Calculated properties

LDA predicts that CuNi2Ta (I-4m2) (in the ZrNi2Cu lattice) has a net magnetic moment of 0.00 μB per atom.

r2SCAN+rVV10 gives Cd2Co3B2 (Cmmm) a net magnetic moment of 0.57 μB per atom.

PBEsol gives Pt5Co (P4/mmm) a net magnetic moment of 0.47 μB per atom.

LDA (VWN) gives Al4FeMn3 (P4/mmm) a net magnetic moment of 0.74 μB per atom.

r²SCAN gives iron diantimonide (FeSb2) (I4/mcm) (in the FeBi2 lattice) a net magnetic moment of 0.95 μB per atom.

LDA predicts that inverse Heusler SnRuMn2 (-1.5% equibiaxial strain in (111)) has a net magnetic moment of 1.59 μB per atom.

WC gives NiCoRuW (Pmmm) a net magnetic moment of 0.18 μB per atom.

rSCAN predicts that InVF3 (Pm-3m) has a net magnetic moment of 0.00 μB per atom.

HSE06 predicts that NiGeF6 (R-3) has a net magnetic moment of 0.25 μB per atom.

HSE06 predicts that RuSrTeO6 (P312) (P = 10 GPa) has a net magnetic moment of 0.22 μB per atom.

PBEsol gives InCoPdSc (F-43m) a net magnetic moment of 0.22 μB per atom.

HSE06 gives MoMgCl6 (R-3) a net magnetic moment of 0.25 μB per atom.

rVV10 predicts that VMoTe4 (P-6m2) has a net magnetic moment of 0.16 μB per atom.

PBEsol gives MnAu2 (C2/m) a net magnetic moment of 1.31 μB per atom. Experimentally, MnAu2 (I4/mmm) has a saturation moment per atom of 1.16 μB (in a saturating field, field-induced ferromagnetic state, above 20 kOe).

HSE06 gives BiEr2N2 (I4/mmm) (in the Er2BiO2 lattice) a net magnetic moment of 1.52 μB per atom.

rVV10+SOC predicts that V2TiS4Se2 (P-3m1) has a net magnetic moment of 0.20 μB per atom.

LDA predicts that PbFe2Ba3O9 (P-3m1) (remark: not the ground state) has a net magnetic moment of 0.50 μB per atom.

PBEsol+SOC gives IrDySi3 (I4mm) (uniaxially strained by +2% along [100]) a net magnetic moment of 0.90 μB per atom.

WC predicts that L12 MnPt3 (Pm-3m) (+1.6% biaxial strain in the (110) plane, other dimensions held) has a net magnetic moment of 1.07 μB per atom. Measurements on unstrained MnPt3 (Cu3Au type, Pm-3m) find a saturation moment per atom of 1.03 μB (77 K).

HISS predicts that MnHg2MgTe4 (P-4m2) (remark: not the ground state) has a net magnetic moment of 0.62 μB per atom.

r2SCAN+rVV10 gives Mn2Mo (I4/mmm) (remark: doubtful) a net magnetic moment of 1.64 μB per atom.

r2SCAN+SOC predicts that Fe5Ge (P-3m1) has a net magnetic moment of 2.16 μB per atom.

PBEsol+SOC gives antiperovskite MgCo3C a net magnetic moment of 0.20 μB per atom.

optB86b-vdW predicts that Al4AgCuCo4 (Pm) has a net magnetic moment of 0.28 μB per atom.

HSE06 predicts that ZnCu2Ti3 (P4/mmm) (in the Sc3Cu2Zn lattice) has a net magnetic moment of 0.57 μB per atom.

LDA predicts that CuCrSi2Te6 (R3) has a net magnetic moment of 0.25 μB per atom.

MS1 predicts that Pd3Fe2Mn (P4/mmm) (remark: not the ground state) has a net magnetic moment of 1.88 μB per atom.

LAK gives Co2MnGe (Fm-3m) (uniaxially strained by +0.8% along [111]) a net magnetic moment of 1.27 μB per atom. As measured, unstrained Co2MnGe (Fm-3m) has a saturation moment per atom of 1.272 μB (polycrystal, saturation magnetisation from M-H loops at 5 K).

PBEsol predicts that V3Ba2O9 (P21) (+1% equibiaxial strain in (001)) has a net magnetic moment of 0.07 μB per atom.

PBE0 gives NiCu2SiO4 (P2/m) (uniaxially strained by -1.6% along [001]) a net magnetic moment of 0.25 μB per atom.

optB88-vdW gives GaCoMg (I4mm) a net magnetic moment of 0.14 μB per atom.

HSE06 gives Ti3Au2Pb (P4/mmm) a net magnetic moment of 0.63 μB per atom.